DFT results

At the rev-vdW-DF2 level, 2H-WS2 (space group P63/mmc) (+1.5% uniaxial strain along [11-20]) shows a lowest ω_opt(Γ) (< 0 if imaginary) of 25.43 cm^-1, an average lattice thermal conductivity at 300 K of 119.1 W/m·K, a κL perpendicular to c at 300 K of 177.2 W/m·K, a c-axis phonon thermal conductivity κph at T = 300 K of 3.133 W/m·K and an isotopically pure lattice thermal conductivity κ_pure at 300 K, averaged over x, y and z of 163.6 W/m·K. Experiment gives unstrained WS2 (P63/mmc) a thermal conductivity of 53 W/(m K) (bilayer), a thermal conductivity of 124 W/(m K) (in the basal plane, 295 K) and a thermal conductivity of 2.9 W/(m K) (along c, 295 K, frequency-domain thermoreflectance). At the SevenNet-l3i5 (machine-learned potential) level, La3CoSn (space group Pm-3m) ((111) in-plane biaxial strain of +0.8%) shows a lowest ω_opt(Γ) (< 0 if imaginary) of 37.13 cm^-1. According to DFT (LDA), cubic CsO4Cl (space group F-43m) (remark: without LO-TO splitting) has an ω_max(Γ) of 1072 cm^-1. At the hybrid DFT (HSE06) level, Sr2ScAg3 (space group P4/mmm) shows a volume per atom of 26.7 Å³ per atom. According to PET-MAD-S 1.6 (machine-learned potential), La2Ru2GeSi (space group P4mm) has a formation energy from the elements of -0.79 eV per atom. At the PBEsol+DMFT level, vanadium diselenide (space group Pnma) (cell parameters taken from HfSe2) shows a largest paramagnetic-state d-shell local moment at long times of 1.469 μ_B, a highest instantaneous on-site magnetic moment of the d electrons of 2.256 μ_B and a quasiparticle mass renormalisation of 2.910. At the hybrid DFT (HSE06) level, BaSrCu (space group I4mm) shows a lowest ω_opt(Γ) (< 0 if imaginary) of 50.31 cm^-1. At the BEEF-vdW level, BeZn2Se3 (space group P3m1) shows a volume per atom of 21.9 Å³ per atom. At the PET-OMat-S (machine-learned potential) level, Cu2Au7 (space group P-31m) shows a formation energy from the elements of -0.01 eV per atom. At the hybrid DFT (HSE06) level, InGa5N3As3 (space group P3m1) shows a DOS within ~0.4 eV of EF of 0.088 states/eV per atom. At the DFT (r2SCAN) level, HfTa2W3 (space group Amm2) shows an electron-phonon coupling strength λ of 0.616 and an electron mean free path (EMFP) at 300 K of 5.699 nm. At the DFT (PBEsol) level, ScGaAl2N4 (space group P4mm) (under 6 GPa) (remark: without LO-TO splitting) shows an ω_max(Γ) of 762 cm^-1. At the DFT (r2SCAN) level, Na2CaGeCl6 (space group R3) ((0001) in-plane biaxial strain of -2.25%) shows a strain energy of 3.112 meV/atom and a mean biaxial stress (tension positive) of -0.871 GPa. According to r2SCAN-L, Co3GeAl2 (space group P4/mmm) has a magnetization M of 0.25 μB/atom. At the PET-OMat-S (machine-learned potential) level, AsGa3N4 (space group R3m) (remark: without LO-TO splitting) shows an ω_max(Γ) of 600 cm^-1. According to DFT (r2SCAN), ZrPtGe (space group P6_3mc) has a lattice parameter along the a axis of 4.298 Å, a cell parameter along the c axis of 6.746 Å, a crystal density of 11.05 g/cm³ and an average distance from each atom to its closest neighbor of 2.628 Å. At the vdW-DF3-opt2 level, ZrTiAg2Si4 (space group P4mm) shows a DOS within ~0.2 eV of EF of 0.413 states/eV per atom. At the r2SCAN+rVV10 level, CoRuF6 (space group R-3) (at 3 GPa) shows a volume per atom of 11.3 Å³ per atom. According to PBEsol+SOC, Cu3AlNi2 (space group P3m1) has a calculated energy gap of 0.00 eV. At the DFT (PBEsol) level, Ag2ZnPbSe4 (space group I-4) shows a volume per atom of 26.4 Å³ per atom. At the PET-MAD-S 1.6 (machine-learned potential) level, WTiC (space group P-3m1) shows a bulk modulus K of 212 GPa. According to vdW-DF2, HfSTe (space group C2/m) has a volume per atom of 30.9 Å³ per atom. According to vdW-DF3-opt1, HgZnS2 (space group P3m1) (remark: doubtful: the gap is so narrow that the bands may be crossed or inverted) has a calculated min. direct gap of 0.096 eV. At the DFT (PBEsol) level, SrYZn2Ga2 (space group P-3m1) shows a formation energy from the elements of -0.52 eV per atom. According to PBE0, MgGa2SnAs4 (space group I-42m) has a calculated energy gap of 1.70 eV. At the DFT (LDA) level, MgCdHf2O6 (space group Amm2) shows a directionally averaged hole effective mass (harmonic mean) of 0.832 mₑ. According to hybrid DFT (HSE06), RbCu3SSe (space group P3m1) has a lowest ω_opt(Γ) (< 0 if imaginary) of 56.92 cm^-1. At the DFT (PBEsol) level, Ca4H6BrCl (space group C2/m) (remark: doubtful: it relaxed to a cell whose proportions differ from the given one's by over 8%) shows a formation energy from the elements of -1.07 eV per atom. According to DFT (PBEsol), ZrTa2W3 (space group P4/mmm) has a bulk resistivity × MFP, basal plane of 5.087 10⁻¹⁶ Ω m², a ρλ figure of merit for c-axis transport of 10.67 10⁻¹⁶ Ω m², a Poisson's ratio νH in the Hill approximation of 0.372, a polycrystalline longitudinal elastic wave velocity vl of 4.322 km s⁻¹, a transverse acoustic velocity vT in polycrystalline form of 1.951 km s⁻¹ and a Debye temperature from elastic constants of 254.4 K. According to hybrid DFT (HSE06), Au2ZnGa2 (space group P-3m1) (cell parameters taken from Pt2ZnGa2) (remark: without LO-TO splitting) has an ω_max(Γ) of 243 cm^-1. At the hybrid DFT (HSE06) level, cubic boron nitride (ε_[001] = +3.6%, uniaxial) shows a calculated energy gap of 5.40 eV. Experimentally, unstrained BN (cubic (zincblende), F-43m) has a band gap of 6.0 eV (indirect). At the GW (G₀W₀@HSE06) level, Zn4SSe3 (space group P3m1) shows a calculated min. direct gap of 3.046 eV.